Calculations on Sb substituting for W (site 2 of 2) in NbW2MoSe8 (Pmm2) (1 in 4) with PBE+D3(BJ) yield a D(E) averaged from about 0.4 eV below to about 0.4 eV above EF of 0.261 states/eV per atom.
With PBE0@PBE, we obtain for the (110) surface of BN (F-43m) (5.1 Å film) a computed minimum direct band gap of 5.559 eV. When BN (hexagonal (h-BN), P63/mmc) is measured, the smallest direct gap is 6.45 eV (film, doped, 300 K, photocurrent excitation spectroscopy).
With GGA-PBE, we obtain for tetragonal iron hemiboride (101) (6.4 Å thick film) a D(E) averaged from about 0.2 eV below to about 0.2 eV above EF of 0.697 states/eV per atom, a spin polarization near EF of -28.15 % and a maximum site-projected spin moment of 2.757 μ_B.
With vdW-DF-cx, we obtain for the (110) surface of lithium aluminum tetrafluoride (LiAlF4) (P-43m) (11.7 Å thick film) a computed band-gap energy of 6.50 eV.